At the HSEsol level, hexagonal Gd5Si3 [P63/mcm] shows a formation energy of -0.75 eV/atom.

According to LAK, B2 CuSc has a formation energy of -0.24 eV/atom.

According to HSE06, corrected for spin-orbit coupling, trigonal Bi2CaMg2 [P-3m1] has a formation energy of -0.65 eV/atom.

According to PBE+D3, Heusler Rh2MnSn [Fm-3m] has a formation energy of -0.44 eV/atom.

In experiments on AsTm (Fm-3m), the formation enthalpy is -72.8 kcal/mol (NaCl structure). At the rev-vdW-DF2 level, rock salt AsTm shows a formation energy of -1.56 eV/atom.

According to r²SCANh, hexagonal GaInO3 [P63/mmc] has a formation energy of -1.99 eV/atom.

Experiment gives TiH2 (Fm-3m) a formation enthalpy of -144.4 kJ/mol (powder, experimental value quoted from a compilation). According to vdW-DF3-opt2, delta-TiH2 [Fm-3m] has a formation energy of -0.54 eV/atom.

In the lab, BeS (F-43m) shows a formation enthalpy of -56 kcal/mol (zincblende, 298.15 K, solution calorimetry). According to OFR2, zinc blende BeS has a formation energy of -1.13 eV/atom.

At the revTPSS level, Ca2Ge [Pnma] shows a formation energy of -0.68 eV/atom.

At the PBE0 level, orthorhombic CdCsDySe3 [Cmcm] shows a formation energy of -1.57 eV/atom.

At the LDA level, eta-carbide-type Ni2OTi4 shows a formation energy of -1.21 eV/atom.

At the r2SCAN level, KAg2SbS4 [I-42m] shows a formation energy of -0.49 eV/atom.

At the optB86b-vdW level, orthorhombic CdCu2GeS4 shows a formation energy of -0.44 eV/atom.

Experimentally, CFeO3 (R-3c) has a formation enthalpy of -740.6 kJ/mol (298 K). At the PBE+D3 level, calcite-type CFeO3 (remark: D3 may have made this false) shows a formation energy of -1.23 eV/atom.

According to PBE, orthorhombic perovskite F3MnNa has a formation energy of -2.50 eV/atom.

At the HSEsol level, α-Cs3Sb2Cl9 [P321] shows a formation energy of -1.52 eV/atom.